First-principles data

orthorhombic CsCuS [Cmcm], at 300 K by r2SCAN+rVV10 -> lattice thermal conductivity (a) 0.75 W/(m K), lattice thermal conductivity (b) 0.78 W/(m K), lattice thermal conductivity (c) 1.7 W/(m K)
orthorhombic SeO$_2$ [P2$_1$2$_1$2$_1$], at 300 K by r2SCAN+rVV10 -> lattice thermal conductivity 2.0 W/(m K), isotopically pure lattice thermal conductivity 2.0 W/(m K), lattice thermal conductivity in 100 nm grains 1.7 W/(m K), lattice thermal diffusivity 0.92 mm²/s, isochoric heat capacity 2.21 MJ/(m³ K), heat capacity weighted anharmonic linewidth percent of frequency 3.9
hexagonal Na$_6$CoSe$_4$ [P6$_3$mc], at 300 K by r²SCAN -> lattice thermal conductivity 1.1 W/(m K), isotopically pure lattice thermal conductivity 1.1 W/(m K), lattice thermal conductivity in 100 nm grains 0.87 W/(m K), lattice thermal diffusivity 0.64 mm²/s, isochoric heat capacity 1.65 MJ/(m³ K), heat capacity weighted anharmonic linewidth percent of frequency 3.6
triclinic SrCo$_2$(PO$_4$)$_2$ [P$\bar{1}$], at 300 K by r2SCAN+U -> lattice thermal conductivity 2.2 W/(m K), isotopically pure lattice thermal conductivity 2.2 W/(m K), lattice thermal conductivity in 100 nm grains 1.7 W/(m K), lattice thermal diffusivity 1.0 mm²/s, isochoric heat capacity 2.08 MJ/(m³ K), heat capacity weighted anharmonic linewidth percent of frequency 3.3
Ba2Cu2P2Te2O13 [C2/c], at 300 K by r²SCAN -> lattice thermal conductivity (a) 1.9 W/(m K), lattice thermal conductivity (b) 0.54 W/(m K), lattice thermal conductivity (c) 1.4 W/(m K)
half-Heusler TaFeSb, at 300 K by r²SCAN -> lattice thermal conductivity 31 W/(m K), isotopically pure lattice thermal conductivity 31 W/(m K), lattice thermal conductivity in 100 nm grains 17 W/(m K), lattice thermal diffusivity 14 mm²/s, isochoric heat capacity 2.22 MJ/(m³ K), heat capacity weighted anharmonic linewidth percent of frequency 0.40 [expt.: thermal conductivity = 8.8 W/(m K) (polycrystal, 295 K, laser flash)]
orthorhombic BaP$_4$Te$_2$ [Pnma], at 600 K by r2SCAN+rVV10 -> lattice thermal conductivity (a) 0.51 W/(m K), lattice thermal conductivity (b) 2.4 W/(m K), lattice thermal conductivity (c) 0.47 W/(m K)
orthorhombic Hf$_3$O$_3$N$_2$ [Cmcm], at 300 K by r²SCAN -> lattice thermal conductivity (a) 17 W/(m K), lattice thermal conductivity (b) 12 W/(m K), lattice thermal conductivity (c) 18 W/(m K)
delafossite CuInO$_2$ [R$\bar{3}$m], at 300 K by r²SCAN -> lattice thermal conductivity (a) 26 W/(m K), lattice thermal conductivity (b) 26 W/(m K), lattice thermal conductivity (c) 37 W/(m K)
orthorhombic BaSr$_2$As$_4$ [Fdd2], at 300 K by r2SCAN+rVV10 -> lattice thermal conductivity (a) 1.4 W/(m K), lattice thermal conductivity (b) 1.4 W/(m K), lattice thermal conductivity (c) 1.3 W/(m K)
monoclinic Sr$_2$TmRuO$_6$ [P2$_1$/c], at 300 K by r²SCAN -> lattice thermal conductivity 3.4 W/(m K), isotopically pure lattice thermal conductivity 3.4 W/(m K), lattice thermal conductivity in 100 nm grains 2.6 W/(m K), lattice thermal diffusivity 1.3 mm²/s, isochoric heat capacity 2.51 MJ/(m³ K), heat capacity weighted anharmonic linewidth percent of frequency 2.7
tetragonal NdZnSbO [P4/nmm], at 600 K by r²SCAN -> lattice thermal conductivity (a) 2.1 W/(m K), lattice thermal conductivity (b) 2.1 W/(m K), lattice thermal conductivity (c) 0.97 W/(m K)
tetragonal YIn(AsO$_4$)$_2$ [I$\bar{4}$m2], at 600 K by r²SCAN -> lattice thermal conductivity 3.0 W/(m K), isotopically pure lattice thermal conductivity 3.0 W/(m K), lattice thermal conductivity in 100 nm grains 2.6 W/(m K), lattice thermal diffusivity 1.0 mm²/s, isochoric heat capacity 2.98 MJ/(m³ K), heat capacity weighted anharmonic linewidth percent of frequency 4.8
perovskite NaCoF$_3$, at 300 K by r2SCAN+U -> lattice thermal conductivity 2.6 W/(m K), isotopically pure lattice thermal conductivity 2.6 W/(m K), lattice thermal conductivity in 100 nm grains 2.3 W/(m K), lattice thermal diffusivity 0.83 mm²/s, isochoric heat capacity 3.11 MJ/(m³ K), heat capacity weighted anharmonic linewidth percent of frequency 5.2
tetragonal BaSr$_3$Sb$_2$O [I4mm], at 600 K by r2SCAN+rVV10 -> lattice thermal conductivity (a) 1.6 W/(m K), lattice thermal conductivity (b) 1.6 W/(m K), lattice thermal conductivity (c) 0.76 W/(m K)
tetragonal Cu$_2$CdO$_4$ [I4$_1$/a], at 300 K by r²SCAN -> lattice thermal conductivity (a) 8.4 W/(m K), lattice thermal conductivity (b) 8.4 W/(m K), lattice thermal conductivity (c) 10 W/(m K)
rhombohedral TlHoTe$_2$ [R$\bar{3}$m], at 300 K by r2SCAN+rVV10 -> lattice thermal conductivity (a) 1.4 W/(m K), lattice thermal conductivity (b) 1.4 W/(m K), lattice thermal conductivity (c) 1.2 W/(m K)
orthorhombic La$_3$CuO$_2$S$_3$ [Pnma], at 600 K by r²SCAN -> lattice thermal conductivity (a) 1.4 W/(m K), lattice thermal conductivity (b) 2.2 W/(m K), lattice thermal conductivity (c) 1.1 W/(m K)
rhombohedral Ni$_3$C, at 600 K by r²SCAN (remark: metallic, and in good metals electrons carry most of the heat; by r2SCAN, their part is 26 W/(m K) at 300 K; the lattice part leaves out scattering by electrons, so may be too high) -> lattice thermal conductivity (a) 3.0 W/(m K), lattice thermal conductivity (b) 3.0 W/(m K), lattice thermal conductivity (c) 3.6 W/(m K)
fibrous red P [P$\bar{1}$], at 600 K by r2SCAN+rVV10 -> lattice thermal conductivity (a) 2.0 W/(m K), lattice thermal conductivity (b) 5.7 W/(m K), lattice thermal conductivity (c) 1.8 W/(m K)
In6ReO12 [R-3], at 300 K by r²SCAN -> lattice thermal conductivity 2.0 W/(m K), isotopically pure lattice thermal conductivity 2.0 W/(m K), lattice thermal conductivity in 100 nm grains 1.8 W/(m K), lattice thermal diffusivity 0.76 mm²/s, isochoric heat capacity 2.67 MJ/(m³ K), heat capacity weighted anharmonic linewidth percent of frequency 6.0
Ca2B2O5 [P21/c], at 600 K by r²SCAN -> lattice thermal conductivity 2.1 W/(m K), isotopically pure lattice thermal conductivity 2.2 W/(m K), lattice thermal conductivity in 100 nm grains 1.9 W/(m K), lattice thermal diffusivity 0.72 mm²/s, isochoric heat capacity 2.92 MJ/(m³ K), heat capacity weighted anharmonic linewidth percent of frequency 4.9
monoclinic CdZnS$_2$ [Cm], at 300 K by r²SCAN -> lattice thermal conductivity 9.1 W/(m K), isotopically pure lattice thermal conductivity 9.5 W/(m K), lattice thermal conductivity in 100 nm grains 4.2 W/(m K), lattice thermal diffusivity 5.4 mm²/s, isochoric heat capacity 1.70 MJ/(m³ K), heat capacity weighted anharmonic linewidth percent of frequency 1.3
AgGeSiP3 [Cm], at 300 K by r²SCAN -> lattice thermal conductivity (a) 8.7 W/(m K), lattice thermal conductivity (b) 14 W/(m K), lattice thermal conductivity (c) 8.9 W/(m K)
KCuPO4 [Cmce], at 300 K by r²SCAN -> lattice thermal conductivity 2.2 W/(m K), isotopically pure lattice thermal conductivity 2.2 W/(m K), lattice thermal conductivity in 100 nm grains 1.7 W/(m K), lattice thermal diffusivity 1.1 mm²/s, isochoric heat capacity 2.02 MJ/(m³ K), heat capacity weighted anharmonic linewidth percent of frequency 3.4
PrCuS2 [P2_1/c, no. 14], calculated at 300 K by r²SCAN -> lattice thermal conductivity 1.2 W/(m K), isotopically pure lattice thermal conductivity 1.2 W/(m K), lattice thermal conductivity in 100 nm grains 0.93 W/(m K), lattice thermal diffusivity 0.63 mm²/s, isochoric heat capacity 1.90 MJ/(m³ K), heat capacity weighted anharmonic linewidth percent of frequency 6.5
Zn2Sn2SbP3 [C2], at 300 K by r2SCAN+rVV10 -> lattice thermal conductivity (a) 18 W/(m K), lattice thermal conductivity (b) 18 W/(m K), lattice thermal conductivity (c) 20 W/(m K)
BaGdCuSe3 [Cmcm], at 600 K by r2SCAN+rVV10 -> lattice thermal conductivity 1.0 W/(m K), isotopically pure lattice thermal conductivity 1.0 W/(m K), lattice thermal conductivity in 100 nm grains 0.87 W/(m K), lattice thermal diffusivity 0.64 mm²/s, isochoric heat capacity 1.59 MJ/(m³ K), heat capacity weighted anharmonic linewidth percent of frequency 6.2
orthorhombic InAl$_2$N$_3$ [Cmc2$_1$], at 600 K by r²SCAN -> lattice thermal conductivity 24 W/(m K), isotopically pure lattice thermal conductivity 24 W/(m K), lattice thermal conductivity in 100 nm grains 9.6 W/(m K), lattice thermal diffusivity 7.8 mm²/s, isochoric heat capacity 3.10 MJ/(m³ K), heat capacity weighted anharmonic linewidth percent of frequency 0.86
CsDyS2 [R-3m], at 600 K by r2SCAN+rVV10 -> lattice thermal conductivity 1.8 W/(m K), isotopically pure lattice thermal conductivity 1.8 W/(m K), lattice thermal conductivity in 100 nm grains 1.5 W/(m K), lattice thermal diffusivity 1.3 mm²/s, isochoric heat capacity 1.43 MJ/(m³ K), heat capacity weighted anharmonic linewidth percent of frequency 4.0
monoclinic Cu$_2$CdGeSe$_3$S [Cm], at 300 K by r²SCAN -> lattice thermal conductivity 4.0 W/(m K), isotopically pure lattice thermal conductivity 4.1 W/(m K), lattice thermal conductivity in 100 nm grains 1.7 W/(m K), lattice thermal diffusivity 2.3 mm²/s, isochoric heat capacity 1.76 MJ/(m³ K), heat capacity weighted anharmonic linewidth percent of frequency 3.6
NaSmCoWO6 [P21], at 600 K by r2SCAN+U -> lattice thermal conductivity (a) 2.2 W/(m K), lattice thermal conductivity (b) 2.3 W/(m K), lattice thermal conductivity (c) 1.9 W/(m K)